First-principles data

With DFT-r2SCAN, we obtain for La3Sn7 in #65 (remark: metallic, and in good metals electrons carry most of the heat) an electronic thermal conductivity by Wiedemann Franz at 300 K of 8.8 W/(m K), a bulk over shear modulus of 1.85, a longitudinal sound speed of 3.63 km/s, a transverse sound speed of 2.03 km/s, a mean sound speed of 2.26 km/s, a Debye temperature of 219 K and a minimum lattice thermal conductivity of 0.45 W/(m K).

Calculations on CaPtSi in #198 with DFT-r2SCAN (remark: metallic, and in good metals electrons carry most of the heat) yield an electronic thermal conductivity by Wiedemann Franz at 300 K of 27 W/(m K), a bulk over shear modulus of 3.95, a longitudinal sound speed of 4.23 km/s, a transverse sound speed of 1.84 km/s, a mean sound speed of 2.08 km/s, a Debye temperature of 224 K and a minimum lattice thermal conductivity of 0.57 W/(m K).

Calculations on CaMn2Ge2 in #139 with DFT-r2SCAN (remark: metallic, and in good metals electrons carry most of the heat) yield an electronic thermal conductivity by Wiedemann Franz at 300 K (PBEsol) of 9.3 W/(m K), a bulk over shear modulus of 1.39, a longitudinal sound speed of 5.02 km/s, a transverse sound speed of 3.04 km/s, a mean sound speed of 3.36 km/s, a Debye temperature of 376 K and a minimum lattice thermal conductivity of 0.87 W/(m K).

With DFT-r2SCAN, we obtain for Na5Sn2 in #166 (remark: metallic, and in good metals electrons carry most of the heat) an electronic thermal conductivity by Wiedemann Franz at 300 K of 23 W/(m K), a bulk over shear modulus of 1.79, a longitudinal sound speed of 3.42 km/s, a transverse sound speed of 1.94 km/s, a mean sound speed of 2.15 km/s, a Debye temperature of 214 K and a minimum lattice thermal conductivity of 0.45 W/(m K).

With DFT-r2SCAN, we obtain for Zr2GeN in P63/mmc (remark: metallic, and in good metals electrons carry most of the heat) an electronic thermal conductivity by Wiedemann Franz at 300 K of 30 W/(m K), a bulk over shear modulus of 2.06, a longitudinal sound speed of 6.24 km/s, a transverse sound speed of 3.39 km/s, a mean sound speed of 3.78 km/s, a Debye temperature of 448 K and a minimum lattice thermal conductivity of 1.1 W/(m K).

Calculations on LaPdPt4 in P-6m2 with DFT-r2SCAN (remark: metallic, and in good metals electrons carry most of the heat) yield an electronic thermal conductivity by Wiedemann Franz at 300 K (PBEsol) of 31 W/(m K), a bulk over shear modulus of 2.53, a longitudinal sound speed of 4.31 km/s, a transverse sound speed of 2.19 km/s, a mean sound speed of 2.46 km/s, a Debye temperature of 276 K and a minimum lattice thermal conductivity of 0.69 W/(m K).

Calculations on Zr2Ni3PdIn2 in #115 with DFT-r2SCAN (remark: metallic, and in good metals electrons carry most of the heat) yield an electronic thermal conductivity by Wiedemann Franz at 300 K of 11 W/(m K), a bulk over shear modulus of 3.06, a longitudinal sound speed of 4.95 km/s, a transverse sound speed of 2.36 km/s, a mean sound speed of 2.66 km/s, a Debye temperature of 313 K and a minimum lattice thermal conductivity of 0.85 W/(m K).

With DFT-r2SCAN, we obtain for Sc2SeS in R-3m (remark: metallic, and in good metals electrons carry most of the heat) an electronic thermal conductivity by Wiedemann Franz at 300 K of 15 W/(m K), a bulk over shear modulus of 1.87, a longitudinal sound speed of 6.11 km/s, a transverse sound speed of 3.42 km/s, a mean sound speed of 3.81 km/s, a Debye temperature of 424 K and a minimum lattice thermal conductivity of 1.0 W/(m K).

With DFT-r2SCAN, we obtain for SrCa2Au3 in #123 (remark: metallic, and in good metals electrons carry most of the heat) an electronic thermal conductivity by Wiedemann Franz at 300 K of 55 W/(m K), a bulk over shear modulus of 2.43, a longitudinal sound speed of 3.07 km/s, a transverse sound speed of 1.58 km/s, a mean sound speed of 1.77 km/s, a Debye temperature of 181 K and a minimum lattice thermal conductivity of 0.41 W/(m K).

Calculations on YRh3Si2 in #74 with DFT-r2SCAN (remark: metallic, and in good metals electrons carry most of the heat) yield an electronic thermal conductivity by Wiedemann Franz at 300 K of 32 W/(m K), a bulk over shear modulus of 1.82, a longitudinal sound speed of 6.38 km/s, a transverse sound speed of 3.59 km/s, a mean sound speed of 4.00 km/s, a Debye temperature of 475 K and a minimum lattice thermal conductivity of 1.2 W/(m K).

With DFT-r2SCAN, we obtain for Ba2SrIn in #123 (remark: metallic, and in good metals electrons carry most of the heat) an electronic thermal conductivity by Wiedemann Franz at 300 K (PBEsol) of 11 W/(m K), a bulk over shear modulus of 1.58, a longitudinal sound speed of 2.59 km/s, a transverse sound speed of 1.51 km/s, a mean sound speed of 1.68 km/s, a Debye temperature of 135 K and a minimum lattice thermal conductivity of 0.23 W/(m K).

With DFT-r2SCAN, we obtain for YPdZnSi2 in #119 (remark: metallic, and in good metals electrons carry most of the heat) an electronic thermal conductivity by Wiedemann Franz at 300 K of 59 W/(m K), a bulk over shear modulus of 1.75, a longitudinal sound speed of 5.89 km/s, a transverse sound speed of 3.35 km/s, a mean sound speed of 3.73 km/s, a Debye temperature of 433 K and a minimum lattice thermal conductivity of 1.1 W/(m K).

Calculations on Mg2TiTaN4 in #10 with DFT-r2SCAN (remark: metallic, and in good metals electrons carry most of the heat) yield an electronic thermal conductivity by Wiedemann Franz at 300 K (PBEsol) of 18 W/(m K), a bulk over shear modulus of 1.34, a longitudinal sound speed of 8.08 km/s, a transverse sound speed of 4.94 km/s, a mean sound speed of 5.46 km/s, a Debye temperature of 752 K and a minimum lattice thermal conductivity of 2.1 W/(m K).

Calculations on BaSrCa2Cu in #123 with DFT-r2SCAN (remark: metallic, and in good metals electrons carry most of the heat) yield an electronic thermal conductivity by Wiedemann Franz at 300 K of 17 W/(m K), a bulk over shear modulus of 1.55, a longitudinal sound speed of 3.46 km/s, a transverse sound speed of 2.04 km/s, a mean sound speed of 2.26 km/s, a Debye temperature of 192 K and a minimum lattice thermal conductivity of 0.34 W/(m K).

With DFT-r2SCAN, we obtain for Mg2Cu in #70 (remark: metallic, and in good metals electrons carry most of the heat) an electronic thermal conductivity by Wiedemann Franz at 300 K of 110 W/(m K), a bulk over shear modulus of 1.89, a longitudinal sound speed of 5.48 km/s, a transverse sound speed of 3.05 km/s, a mean sound speed of 3.40 km/s, a Debye temperature of 388 K and a minimum lattice thermal conductivity of 0.95 W/(m K).

With DFT-r2SCAN, we obtain for BaRh3B2 in #191 (remark: metallic, and in good metals electrons carry most of the heat) an electronic thermal conductivity by Wiedemann Franz at 300 K (PBEsol) of 40 W/(m K), a bulk over shear modulus of 1.92, a longitudinal sound speed of 5.87 km/s, a transverse sound speed of 3.25 km/s, a mean sound speed of 3.62 km/s, a Debye temperature of 447 K and a minimum lattice thermal conductivity of 1.2 W/(m K).

Calculations on RhIrSn4 in P4/mmm with DFT-r2SCAN (remark: metallic, and in good metals electrons carry most of the heat) yield an electronic thermal conductivity by Wiedemann Franz at 300 K of 45 W/(m K), a bulk over shear modulus of 3.43, a longitudinal sound speed of 4.12 km/s, a transverse sound speed of 1.89 km/s, a mean sound speed of 2.13 km/s, a Debye temperature of 228 K and a minimum lattice thermal conductivity of 0.57 W/(m K).

Calculations on Ca2CuGe2 in #12 with DFT-r2SCAN (remark: metallic, and in good metals electrons carry most of the heat) yield an electronic thermal conductivity by Wiedemann Franz at 300 K of 24 W/(m K), a bulk over shear modulus of 1.38, a longitudinal sound speed of 5.16 km/s, a transverse sound speed of 3.13 km/s, a mean sound speed of 3.46 km/s, a Debye temperature of 372 K and a minimum lattice thermal conductivity of 0.83 W/(m K).

Calculations on TaFeRu2 in #225 with DFT-r2SCAN (remark: metallic, and in good metals electrons carry most of the heat) yield an electronic thermal conductivity by Wiedemann Franz at 300 K (PBEsol) of 46 W/(m K), a bulk over shear modulus of 2.08, a longitudinal sound speed of 5.76 km/s, a transverse sound speed of 3.12 km/s, a mean sound speed of 3.48 km/s, a Debye temperature of 425 K and a minimum lattice thermal conductivity of 1.1 W/(m K).

With DFT-r2SCAN, we obtain for Ti3Ru2Ir in #123 (remark: metallic, and in good metals electrons carry most of the heat) an electronic thermal conductivity by Wiedemann Franz at 300 K (PBEsol) of 20 W/(m K), a bulk over shear modulus of 2.55, a longitudinal sound speed of 5.90 km/s, a transverse sound speed of 2.99 km/s, a mean sound speed of 3.35 km/s, a Debye temperature of 409 K and a minimum lattice thermal conductivity of 1.1 W/(m K).

Calculations on Sc3RuGa3Ge2 in #189 with DFT-r2SCAN (remark: metallic, and in good metals electrons carry most of the heat) yield an electronic thermal conductivity by Wiedemann Franz at 300 K of 14 W/(m K), a bulk over shear modulus of 1.59, a longitudinal sound speed of 5.64 km/s, a transverse sound speed of 3.30 km/s, a mean sound speed of 3.66 km/s, a Debye temperature of 421 K and a minimum lattice thermal conductivity of 1.0 W/(m K).

With DFT-r2SCAN, we obtain for LaZn2As2 in #164 (remark: metallic, and in good metals electrons carry most of the heat) an electronic thermal conductivity by Wiedemann Franz at 300 K of 12 W/(m K), a bulk over shear modulus of 2.29, a longitudinal sound speed of 4.30 km/s, a transverse sound speed of 2.26 km/s, a mean sound speed of 2.53 km/s, a Debye temperature of 268 K and a minimum lattice thermal conductivity of 0.62 W/(m K).

Calculations on YNiZnSi2 in I-4m2 with DFT-r2SCAN (remark: metallic, and in good metals electrons carry most of the heat) yield an electronic thermal conductivity by Wiedemann Franz at 300 K of 60 W/(m K), a bulk over shear modulus of 1.58, a longitudinal sound speed of 6.36 km/s, a transverse sound speed of 3.73 km/s, a mean sound speed of 4.14 km/s, a Debye temperature of 492 K and a minimum lattice thermal conductivity of 1.2 W/(m K).

Calculations on V3Cu in #65 with DFT-r2SCAN (remark: metallic, and in good metals electrons carry most of the heat) yield an electronic thermal conductivity by Wiedemann Franz at 300 K of 28 W/(m K), a bulk over shear modulus of 3.11, a longitudinal sound speed of 6.13 km/s, a transverse sound speed of 2.91 km/s, a mean sound speed of 3.27 km/s, a Debye temperature of 417 K and a minimum lattice thermal conductivity of 1.2 W/(m K).

Calculations on Ta2MoSi6 in #21 with DFT-r2SCAN (remark: metallic, and in good metals electrons carry most of the heat) yield an electronic thermal conductivity by Wiedemann Franz at 300 K of 17 W/(m K), a bulk over shear modulus of 1.28, a longitudinal sound speed of 7.09 km/s, a transverse sound speed of 4.39 km/s, a mean sound speed of 4.84 km/s, a Debye temperature of 597 K and a minimum lattice thermal conductivity of 1.5 W/(m K).

Calculations on Ba4PtGa3 in #25 with DFT-r2SCAN (remark: metallic, and in good metals electrons carry most of the heat) yield an electronic thermal conductivity by Wiedemann Franz at 300 K of 3.4 W/(m K), a bulk over shear modulus of 2.82, a longitudinal sound speed of 2.65 km/s, a transverse sound speed of 1.30 km/s, a mean sound speed of 1.46 km/s, a Debye temperature of 135 K and a minimum lattice thermal conductivity of 0.28 W/(m K).

Calculations on Heusler Cu2HfAl with DFT-r2SCAN (remark: metallic, and in good metals electrons carry most of the heat) yield an electronic thermal conductivity by Wiedemann Franz at 300 K of 57 W/(m K), a bulk over shear modulus of 2.54, a longitudinal sound speed of 4.90 km/s, a transverse sound speed of 2.49 km/s, a mean sound speed of 2.79 km/s, a Debye temperature of 340 K and a minimum lattice thermal conductivity of 0.92 W/(m K).

Calculations on TiNbP in #62 with DFT-r2SCAN (remark: metallic, and in good metals electrons carry most of the heat) yield an electronic thermal conductivity by Wiedemann Franz at 300 K of 21 W/(m K), a bulk over shear modulus of 1.62, a longitudinal sound speed of 7.44 km/s, a transverse sound speed of 4.33 km/s, a mean sound speed of 4.81 km/s, a Debye temperature of 580 K and a minimum lattice thermal conductivity of 1.5 W/(m K).

With DFT-r2SCAN, we obtain for Ti2MoPd in #123 (remark: metallic, and in good metals electrons carry most of the heat) an electronic thermal conductivity by Wiedemann Franz at 300 K of 35 W/(m K), a bulk over shear modulus of 3.52, a longitudinal sound speed of 5.49 km/s, a transverse sound speed of 2.49 km/s, a mean sound speed of 2.81 km/s, a Debye temperature of 335 K and a minimum lattice thermal conductivity of 0.93 W/(m K).

With DFT-r2SCAN, we obtain for Ta4SnC2As in #187 (remark: metallic, and in good metals electrons carry most of the heat) an electronic thermal conductivity by Wiedemann Franz at 300 K of 28 W/(m K), a bulk over shear modulus of 2.03, a longitudinal sound speed of 5.09 km/s, a transverse sound speed of 2.77 km/s, a mean sound speed of 3.09 km/s, a Debye temperature of 374 K and a minimum lattice thermal conductivity of 0.97 W/(m K).

With r²SCAN+rVV10, we obtain for Sr2PdZn in #160 (remark: metallic, and in good metals electrons carry most of the heat) an electronic thermal conductivity by Wiedemann Franz at 300 K (r2SCAN) of 54 W/(m K), a bulk over shear modulus of 2.59, a longitudinal sound speed of 3.05 km/s, a transverse sound speed of 1.54 km/s, a mean sound speed of 1.72 km/s, a Debye temperature of 161 K and a minimum lattice thermal conductivity of 0.33 W/(m K).

Calculations on TiTaNb in #156 with DFT-r2SCAN (remark: metallic, and in good metals electrons carry most of the heat) yield an electronic thermal conductivity by Wiedemann Franz at 300 K (PBEsol) of 15 W/(m K), a bulk over shear modulus of 3.05, a longitudinal sound speed of 4.68 km/s, a transverse sound speed of 2.24 km/s, a mean sound speed of 2.51 km/s, a Debye temperature of 287 K and a minimum lattice thermal conductivity of 0.75 W/(m K). As measured, TiTaNb (alloy, Im-3m) has a Debye temperature of 222 K (calorimetric, T³ term of normal-state heat capacity).